DFT results

A freestanding sheet of ZrVSe2Te2 (+2.4% in-plane biaxial strain) was studied in DFT-PBEsol, where its magnetic moment equals 0.2 μB/atom.
Experimentally, Ba5P4 (Pnma) has a volume of 32.10 Å³/atom (diffraction). Within CHGNet 0.3.0+D3(BJ) (machine-learned potential), Ba5P4 (Pnma) (remark: doubtful) is found to have a volume of 32 Å³/atom.
TiNbV2N4 (P3m1) was studied in WC, where its density of states within about 0.2 eV of the Fermi level equals 0.458 states/eV per atom.
Pd4GeSi (P-6m2) was studied in DFT-PBE, where its density equals 9.799 g/cm³, its mean distance to the nearest neighbour equals 2.571 Å, its lattice constant a equals 4.259 Å, its lattice constant c equals 5.680 Å and its mean distance from the Pd site to its first shell of neighbours equals 2.794 Å.
η′-Cu6Sn5 (-3% equibiaxial strain in (001)) was studied in DFT-r2SCAN, where its density of states within about 0.4 eV of the Fermi level equals 0.303 states/eV per atom, its energy relative to the unstrained cell equals 17.02 meV/atom and its mean in-plane stress, positive in tension equals -5.024 GPa.
Measurements on Si (Fd-3m) find a volume of 20.02 Å³/atom (diffraction). R8 Si (R-3) was studied in modified Tersoff (force field) (remark: doubtful: it relaxed to a cell whose proportions differ from the given one's by over 8%), where its volume equals 18 Å³/atom.
Within DFT-PBEsol, Sc6InN7 (R-3m) (+1.5% equibiaxial strain in (0001)) is found to have a volume of 12 Å³/atom.
Zr2TaNbSi4 (P2/m) (+1% equibiaxial strain in (100)) was studied in DFT-PBEsol, where its volume equals 18 Å³/atom.
SnGe4Pb (P21) was studied in DFT-PBE (remark: doubtful: it includes the strain energy of another functional's geometry), where its formation energy equals 0.1 eV/atom.
In the lab, unstrained HfSiO4 (phase not stated) shows a density of 6.97 g/cm³. HfSiO4 (Cmmm) (-2% equibiaxial strain in (001)) was studied in DFT-PBE, where its lattice constant a equals 6.244 Å, its lattice constant b equals 6.432 Å, its lattice constant c equals 3.012 Å, its density equals 7.428 g/cm³, its mean distance to the nearest neighbour equals 1.845 Å and its shortest distance from Hf to its first shell of neighbours equals 2.041 Å.
Within rev-vdW-DF2, Sc2Ge2Te5 (P-3m1) (+2% equibiaxial strain in (0001)) is found to have a strain normal to the (0001) plane of -1.452 %.
Within DFT-PBE, Li4Cl3Br (C2/m) (+2.4% equibiaxial strain in (010)) is found to have an electron effective mass of 0.45 m_e.